Simulation summary

With WC, we obtain for ZrCo$_2$P$_2$ in I4/mmm a density of states N(E) averaged over approximately E$_F$ ± 0.2 eV of 0.486 states/eV per atom, a spin polarisation in the vicinity of the Fermi level of 2.09 %, a largest local magnetic moment (spin contribution) of 0.471 μ_B, a MAE (positive for easy axis) of 0.027 meV per atom, a MAE density (easy axis if positive) of 0.347 MJ/m³ and a m$_L$ (most magnetic element) of 0.021 μ_B.
Calculations on BaCuZnGe$_2$ in I-4m2 with r2SCAN+SOC yield a density of states N(E) averaged over approximately E$_F$ ± 0.2 eV of 0.298 states/eV per atom.
Calculations on AgPtCu$_2$ in P2/c with GGA-PBEsol yield a density of states N(E) averaged over approximately E$_F$ ± 0.2 eV of 0.375 states/eV per atom.
With GGA-PBEsol, we obtain for W$_2$Ru$_5$Al in Amm2 (on the lattice of W2Ru5Co) a density of states N(E) averaged over approximately E$_F$ ± 0.2 eV of 0.824 states/eV per atom, a polycrystalline shear modulus in the Voigt-Reuss-Hill approximation of 113.8 GPa, an aggregate Young's modulus Y (VRH) of 308.6 GPa, a Hill-averaged Poisson ratio of 0.355, an isotropic aggregate V$_P$ of 6.051 km s⁻¹ and an aggregate shear-wave velocity V$_S$ of 2.865 km s⁻¹.
With HSE, we obtain for cubic perovskite SrFeO3 in Pm-3m (+1% biaxial strain in the (111) plane) a density of states N(E) averaged over approximately E$_F$ ± 0.2 eV of 0.068 states/eV per atom, a spin polarisation in the vicinity of the Fermi level of 100 % and a largest local magnetic moment (spin contribution) of 3.702 μ_B. When unstrained SrFeO3 (cubic perovskite, Pm-3m) is measured, the ordered moment is 2.7 μB (for Fe, spiral order, near-stoichiometric oxygen).
Calculations on BaPdLiGa in R3m with optPBE-vdW yield a density of states N(E) averaged over approximately E$_F$ ± 0.2 eV of 0.787 states/eV per atom and a Fermi velocity averaged over the Fermi surface of 3.298 10⁵ m/s.
Calculations on Ta$_3$Mn$_2$Ag in P4/mmm (on the lattice of Hf3Mn2Ag) with r²SCAN yield a density of states N(E) averaged over approximately E$_F$ ± 0.2 eV of 0.796 states/eV per atom.
With LDA (VWN), we obtain for FeB in Pnma (spins ferromagnetic) a density of states N(E) averaged over approximately E$_F$ ± 0.2 eV of 0.820 states/eV per atom, a spin polarisation in the vicinity of the Fermi level of -78.27 % and a largest local magnetic moment (spin contribution) of 1.124 μ_B. Experimentally, FeB (Pnma) has an ordered moment of 1.1 μB (for Fe, 4 K, magnetisation).
With GGA-PBEsol, we obtain for Zr$_6$PtSe$_2$ in P-62m a density of states N(E) averaged over approximately E$_F$ ± 0.2 eV of 0.501 states/eV per atom.
With r2SCAN+rVV10, we obtain for Ni$_2$Se in Cmcm (+2% uniaxial strain along [001]) a density of states N(E) averaged over approximately E$_F$ ± 0.2 eV of 1.041 states/eV per atom, an energy relative to the unstrained structure of 1.775 meV per atom and a uniaxial stress σ (positive in tension) of 1.924 GPa.
With r²SCAN, we obtain for Au2AlFeO4 in R-3m a density of states N(E) averaged over approximately E$_F$ ± 0.2 eV of 0.148 states/eV per atom, a spin polarisation in the vicinity of the Fermi level of -41.10 %, a polycrystalline shear modulus in the Voigt-Reuss-Hill approximation of 62.28 GPa, an aggregate Young's modulus Y (VRH) of 167.2 GPa, an elastic stiffness coefficient c$_{11}$ of 258.4 GPa and an elastic stiffness coefficient c$_{12}$ of 99.46 GPa.
Calculations on hexagonal Ta$_2$N in P-31m (+2.4% uniaxial strain along [1-100], other dimensions held) with HSE yield a density of states N(E) averaged over approximately E$_F$ ± 0.2 eV of 0.274 states/eV per atom, an energy relative to the unstrained structure of 11.59 meV per atom and a uniaxial stress σ (positive in tension) of 11.66 GPa.
With PBEsol+D3, we obtain for La$_2$Au$_4$Zn$_2$AlGa in C222 (+5.4% shear strain between [100] and [010]) (remark: doubtful: the k-mesh, or the interpolation on it, may be too coarse) a density of states N(E) averaged over approximately E$_F$ ± 0.2 eV of 0.649 states/eV per atom.
Calculations on β-Nb$_2$C in P-31m (at 9 GPa) with MS2 yield a density of states N(E) averaged over approximately E$_F$ ± 0.2 eV of 0.402 states/eV per atom.
Calculations on InTe in Fm-3m with WC+SOC yield a density of states N(E) averaged over approximately E$_F$ ± 0.2 eV of 0.459 states/eV per atom and a Fermi velocity averaged over the Fermi surface of 10.12 10⁵ m/s.
Calculations on CoNi2Pb in P4/mmm with vdW-DF-C09 yield a density of states N(E) averaged over approximately E$_F$ ± 0.2 eV of 1.101 states/eV per atom, a Fermi velocity averaged over the Fermi surface of 1.573 10⁵ m/s, a spin polarisation in the vicinity of the Fermi level of -75.27 % and a largest local magnetic moment (spin contribution) of 0.847 μ_B.
Calculations on As$_4$Te$_3$ in R-3m (-0.8% biaxial strain in the (0001) plane) with HSE (remark: doubtful) yield a density of states N(E) averaged over approximately E$_F$ ± 0.2 eV of 0.097 states/eV per atom.
Calculations on HfV$_4$CN$_4$ in R3m (on the lattice of HfNb4CN4) with GGA-PBEsol (remark: doubtful) yield a density of states N(E) averaged over approximately E$_F$ ± 0.2 eV of 0.654 states/eV per atom, a spin polarisation in the vicinity of the Fermi level of 6.97 % and a largest local magnetic moment (spin contribution) of 1.042 μ_B.
With HSE12+SOC, we obtain for PtAg$_3$ in P6$_3$/mmc (started as P63/mmc) a density of states N(E) averaged over approximately E$_F$ ± 0.2 eV of 0.249 states/eV per atom and a structural energy difference relative to the I4/mmm form of 138.6 meV per atom.
Calculations on Co$_2$AlSn$_2$ in P-3m1 (+1% biaxial strain in the (10-10) plane) with MGGAC yield a density of states N(E) averaged over approximately E$_F$ ± 0.2 eV of 0.332 states/eV per atom.
Calculations on fcc Ni (+1.5% biaxial strain in the (110) plane, other dimensions held) with GGA-PBEsol yield a density of states N(E) averaged over approximately E$_F$ ± 0.2 eV of 1.734 states/eV per atom, a Fermi velocity averaged over the Fermi surface of 2.731 10⁵ m/s, a spin polarisation in the vicinity of the Fermi level of -80.40 %, a largest local magnetic moment (spin contribution) of 0.630 μ_B, a MAE (positive for easy axis) of 0.017 meV per atom and a MAE density (easy axis if positive) of 0.253 MJ/m³. In the lab, unstrained Ni (cubic, Fm-3m) shows a magnetic anisotropy constant of -0.0057 MJ/m³ (298 K, K1). In the lab, unstrained Ni (fcc, Fm-3m) shows an ordered moment of 0.6 μB (for Ni, 0 K, neutron diffraction).
Calculations on ordered Ba$_{0.5}$Ca$_{0.5}$N$_2$ in C2 with r²SCAN yield a density of states N(E) averaged over approximately E$_F$ ± 0.2 eV of 0.443 states/eV per atom.
With GGA-PBEsol, we obtain for NbSi$_3$C$_4$ in R3m a density of states N(E) averaged over approximately E$_F$ ± 0.2 eV of 0.393 states/eV per atom.
With TM, we obtain for CrCo$_7$ in P-6m2 (remark: doubtful) a density of states N(E) averaged over approximately E$_F$ ± 0.2 eV of 0.840 states/eV per atom, a spin polarisation in the vicinity of the Fermi level of -52.41 % and a largest local magnetic moment (spin contribution) of 2.045 μ_B.